When EuGe2-type BaSi2 is calculated with DFT-r2SCAN, the average DOS within approximately ±0.2 eV of the Fermi level is 0.284 states/eV per atom and the avg. Fermi velocity vF is 5.646 10⁵ m/s.
We ran DFT-HSE06 on SnSTe in #24 (uniaxial strain ε = -3% along [100]) and found that its cell length a is 5.920 angstrom, its lattice parameter b is 6.642 angstrom, its unit-cell parameter c is 10.76 angstrom, its crystal density is 4.369 g cm⁻³, its average nearest-neighbor distance is 2.530 angstrom and its minimum first-shell distance around Te is 2.743 angstrom.
When Ti6Ga2BC in C2/m is calculated with DFT (LDA), the average DOS within approximately ±0.4 eV of the Fermi level is 0.759 states/eV per atom.
When GaAlN2 in #115 is calculated with DFT-HSE06, the average volume per atom is 10.9 Å3/atom.
We ran DSH on CaSnN2 in #129 and found that its calculated minimum direct energy gap is 2.543 eV. Experimentally, CaSnN2 (R-3m) has a band gap of 2.3 eV (UV-vis diffuse reflectance).
We ran DFT-HSE06 on RuWCN in #31 and found that its calculated energy gap is 0.00 eV.
When RuPtO4 in #65 ((001) in-plane biaxial strain of -1.2%) is calculated with DFT-r2SCAN, the lowest optical phonon frequency at Γ (imaginary shown as negative) is 96.88 1/cm.
When Pt3Pd5 in #166 is calculated with EAM (force field), the lowest optical phonon frequency at Γ (imaginary shown as negative) is 78.68 1/cm.